Computed values

r2SCAN meta-GGA predicts that CuLaO6Y2 [Pm] has a computed E_gap of 1.06 eV.

HISS gives AuLaS2 [Pmma] a softest optical mode frequency at q = 0 (negative if unstable) of 31.12 cm-1.

PET-OMAD-S+D3(BJ) (machine-learned potential) predicts that BiCaLi [P6_3mc] has a VRH shear modulus G of 8.95 GPa, a Young's modulus (Voigt–Reuss–Hill average) of 24.16 GPa, a single-crystal elastic constant C11 of 50.58 GPa, a single-crystal elastic constant C12 of 18.39 GPa, a single-crystal elastic constant C13 of 17.85 GPa and a single-crystal elastic constant C33 of 35.49 GPa.

B1WC predicts that B4N3P [Cm] (-0.5% biaxial strain in the (001) plane) has a computed E_gap of 1.77 eV.

r2SCAN+D3(BJ) gives Ca2GeN4Si [I-4] a softest optical mode frequency at q = 0 (negative if unstable) of 154.5 cm-1, a mean electronic dielectric constant ε∞ of 4.916, a static refractive index n(0) averaged over directions of 2.217 and a birefringence (ne − no) of -0.061.

r2SCAN meta-GGA predicts that β-MoB [Cmcm] (+1% biaxial strain in the (010) plane) has a distance from boron to the furthest atom in its first coordination sphere of 1.859 Å and a (010) out-of-plane strain of -0.767 %.

HSE06 hybrid DFT predicts that Li2PtH4 [I4/mmm] has a V/N of 9.4 A^3/atom.

DFT (PBEsol) predicts that Ir3Si2Al [P4/mmm] has an incompressibility of 258 GPa.

HSE06 hybrid DFT gives CrO2Sb2Se3 [I4/mmm] a computed E_gap of 0.00 eV.

PBEsol+DMFT predicts that InRh2Sc [Fm-3m] has a largest persistent d-electron local moment in the paramagnet of 0.045 Bohr magnetons, a largest equal-time local magnetic moment of any d shell of 1.163 Bohr magnetons and a ratio of the quasiparticle effective mass to the band mass of 1.052.

vdW-DF-cx predicts that SeSiZr3 [Cmcm] (+0.8% biaxial strain in the (001) plane) has a computed E_gap of 0.00 eV.

HSE06 hybrid DFT gives NbTi2 [Fd-3m] (remark: doubtful: it includes the strain energy of another functional's geometry) a ΔHf of 0.20 eV atom⁻¹.

HSE06 hybrid DFT gives CdSi2SrZn2 [P-3m1] a N(E) within ~0.2 eV of EF of 0.127 states/eV per atom, a VRH shear modulus G of 16.61 GPa, a Young's modulus (Voigt–Reuss–Hill average) of 45.47 GPa, a single-crystal elastic constant C11 of 141.7 GPa, a single-crystal elastic constant C12 of 45.78 GPa and a single-crystal elastic constant C13 of 28.36 GPa.

Stillinger-Weber (force field) gives BC8 silicon (-0.8% biaxial strain in the (001) plane) a V/N of 17.7 A^3/atom. Experimentally, unstrained Si (Ia-3) has a volume of 18.26 Å³/atom (diffraction).

MACE-MPA-0 (machine-learned potential) gives La2CuAl3 [P3m1] an incompressibility of 52 GPa.

r2SCAN+rVV10 gives TlSe-type GaInTe2 (at 4 GPa) a V/N of 26.7 A^3/atom.

r2SCAN meta-GGA predicts that Ba3OZn [Pm-3m] (on the lattice of Ca3ZnO) (remark: without LO-TO splitting) has a highest optical phonon frequency at Γ of 368 cm-1.

DFT-LDA gives Al3PdZr2 [R-3m] (remark: doubtful: it includes the strain energy of another functional's geometry) a ΔHf of -0.71 eV atom⁻¹.

GFN1-xTB (tight binding) gives HfIn3N4 [Pm-3m] (+0.8% biaxial strain in the (110) plane) (remark: without LO-TO splitting) a highest optical phonon frequency at Γ of 311 cm-1.

revTPSS gives AgLiRh4 [Pmmm] (+1.2% shear strain between [010] and [001]) a computed E_gap of 0.00 eV.

DFT (PBEsol) predicts that Cu3PY [P4mm] has a N(E) within ~0.2 eV of EF of 0.378 states/eV per atom, a VRH shear modulus G of 60.39 GPa, a Young's modulus (Voigt–Reuss–Hill average) of 156.7 GPa, a single-crystal elastic constant C11 of 209.5 GPa, a single-crystal elastic constant C12 of 72.54 GPa and a single-crystal elastic constant C13 of 104.1 GPa.

HSE06 hybrid DFT gives S3SbSc3 [Cm] a V/N of 32.4 A^3/atom.

HSE06 hybrid DFT gives CaGeSr [F-43m] (remark: without LO-TO splitting) a highest optical phonon frequency at Γ of 160 cm-1.

DFT (PBEsol) gives AuZnZr2 [Pmm2] a resistivity ρ at 300 K of 47.8 μΩ·cm.

HISS gives Hf3TiC2Si2 [P3m1] a computed E_gap of 0.00 eV.

HSE06 hybrid DFT gives Ir3Li3Si2SnTi3 [Imm2] (+2.25% biaxial strain in the (100) plane, other dimensions held) (remark: without LO-TO splitting) a highest optical phonon frequency at Γ of 477 cm-1.

r2SCAN+SOC gives S4SeSn5 [I4/mmm] (remark: doubtful: it includes the strain energy of another functional's geometry) a ΔHf of -0.40 eV atom⁻¹.

r2SCAN+SOC gives Tl2GeS [I-42d] a computed E_gap of 0.00 eV.

HSE12 predicts that CoMn [Pmma] (at 8 GPa) has a N(E) within ~0.2 eV of EF of 0.378 states/eV per atom and an avg. Fermi velocity vF of 6.623 10⁵ m/s.

PET-OMat-S (machine-learned potential) gives AlN2Sc [Pmm2] a V/N of 10.1 A^3/atom.

r2SCAN meta-GGA gives Al3Ru2 [I4/mmm] (+1% uniaxial strain along [100]) (remark: without LO-TO splitting) a highest optical phonon frequency at Γ of 418 cm-1.

r2SCAN+rVV10 gives CrSe4Te2W2 [P3m1] (-3.6% uniaxial strain along [0001]) (remark: not the ground state; doubtful) a V/N of 21.7 A^3/atom.